DFT results

Formula  Space group  Functional  Volume per atom [Å^3/atom]  experiment
Na  Im-3m  vdW-DF2  35  volume = 37.71 Å³/atom (5 K, diffraction)
magnesium oxide  -  PBE  10  volume = 9.34 Å³/atom (300 K, diffraction)
hexagonal VNbC<sub>2</sub>  P-6m2  PET-OMat-S (machine-learned potential)  12  -
wurtzite BeO  P63mc  PBE  7  volume = 6.90 Å³/atom (diffraction)